Ce2Pd9Sb3 (Cmcm): calculated and measured properties

### Volume
| source | value | notes |
|---|---|---|
| expt. | 18.48 Å³/atom | diffraction |
| r2SCAN | 18.77 Å³/atom | calculated |